r²SCAN+rVV10 run on ordered Rb2SiSe1.5S1.5 (Cm, no. 8) finished: ΔEf = -1.24 eV per atom
r²SCAN run on LiGaH4 (Cc), no spin finished: volume = 14.3 A^3/atom
r²SCAN run on KGeIO6 (P312, no. 149) (remark: the crystal is unstable) finished: O2 release energy = -0.06 eV per molecule
r²SCAN run on Sr2CrRuO6 (P63mc, no. 186) finished: largest local moment = 2.00 μ_B, magnetic polarization J = 0.00 T
GGA-PBE run on AgVO3 (I-4, no. 82) finished: ΔEf = -1.67 eV per atom
r²SCAN run on Eu2BeSi3 (Fmmm, no. 69) finished: ΔEf = -0.58 eV per atom
r²SCAN run on LaCo4 (I4/mmm, no. 139) finished: volumetric mass density = 7.79 g cm⁻³, crystal binding energy relative to isolated atoms = 4.51 eV per atom, N(EF) = 0.671 per eV per atom
r²SCAN+rVV10 run on H2SO4 (C2/c) finished: volumetric mass density = 2.24 g cm⁻³, decomposition energy (negative if stable) = -31 meV/atom, crystal binding energy relative to isolated atoms = 3.97 eV per atom
HSE run on NaMnP (P4/nmm, no. 129) finished: magnetic moment = 0.00 μB per atom
r²SCAN+D4 run on NbO2 (P21/c, no. 14) finished: volume = 11.7 A^3/atom [experiment: NbO2 (I41/a): volume 11.59 Å³/atom (diffraction)]
a test of r²SCAN+U+rVV10's magnetic order (no splitting calculated) run on Rb2MnCl6 (Fm-3m, no. 225) finished: mean altermagnetic spin-splitting energy calculated with the HSE06 hybrid functional = 0.000 eV
HSE run on KC2N3 (P1) finished: calculated energy band gap = 4.05 eV
r²SCAN+rVV10 run on K2Cd3Bi4 (Cmce, no. 64) finished: ΔEf = -0.20 eV per atom
HSE run on Cs2AgScCl6 (Fm-3m, no. 225) finished: calculated energy band gap = 4.90 eV
r²SCAN run on Na4CoS4 (P-421c, no. 114) finished: volumetric mass density = 2.33 g cm⁻³, decomposition energy (negative if stable) = 118 meV/atom, crystal binding energy relative to isolated atoms = 3.22 eV per atom
r²SCAN+U run on FePO4 (Pc, no. 7) finished: ΔEf = -2.17 eV per atom [experiment: FePO4 (phase not stated): formation enthalpy -299.6 kcal/mol (298 K)]
GGA-PBE run on Sc2OsSi (Fm-3m, no. 225) finished: magnetic moment = 0.00 μB per atom
r²SCAN run on Cs2Cr3S4 (Cm, no. 8) finished: volumetric mass density = 3.71 g cm⁻³, decomposition energy (negative if stable) = -23 meV/atom, crystal binding energy relative to isolated atoms = 3.74 eV per atom
r²SCAN run on Zr4Ir2N (Fd-3m) finished: ΔEf = -1.20 eV per atom
r²SCAN run on NaBaW2O6 (P4/mmm) finished: volumetric mass density = 8.31 g cm⁻³, crystal binding energy relative to isolated atoms = 6.05 eV per atom, N(EF) = 0.153 per eV per atom
r²SCAN+U run on Fe5(OH)3F7 (Cm) (remark: the magnetic order is undecided) finished: largest local moment = 3.45 μ_B, magnetic polarization J = 0.25 T, energy change from FM to the most stable non-FM ordering = -18 meV per magnetic atom
GGA-PBE run on Mo5B3 (I4/mcm, no. 140) finished: G-modulus = 165 GPa, Young modulus = 417 GPa
GGA-PBE run on Ca2Ni3B6 (Cmmm, no. 65) finished: volume = 10.6 A^3/atom
r²SCAN+rVV10 run on Li2PbI4 (I4/mmm, no. 139) finished: Pb s character of the valence band edge = 21 %